DFT results

RbAs (P212121); HSEsol; mean atomic volume: 33.7 Å^3/atom [measured: volume 34.27 Å³/atom (diffraction)]
BaSe7O15 (Pm); r²SCAN+rVV10; mean atomic volume: 14.9 Å^3/atom
monoclinic BiTh$_3$Se$_4$Cl (No. 6); HSEsol; mean atomic volume: 25.4 Å^3/atom
La2Mn3FeSi4 (P-4m2); r2SCAN; mean atomic volume: 17.9 Å^3/atom
trigonal lithium cobalt oxide Li$_6$Co$_3$O$_7$ (No. 162); r2SCAN; mean atomic volume: 9.3 Å^3/atom
Fe2CoIr (P4/mmm); r²SCAN+rVV10; mean atomic volume: 12.4 Å^3/atom
trigonal lithium calcium gallium germanide LiCaGa$_2$Ge$_2$ (No. 164); PBE; mean atomic volume: 19.8 Å^3/atom
rhombohedral calcium zinc germanide Ca$_2$Zn$_{15}$Ge$_2$ (No. 166); r2SCAN; mean atomic volume: 16.2 Å^3/atom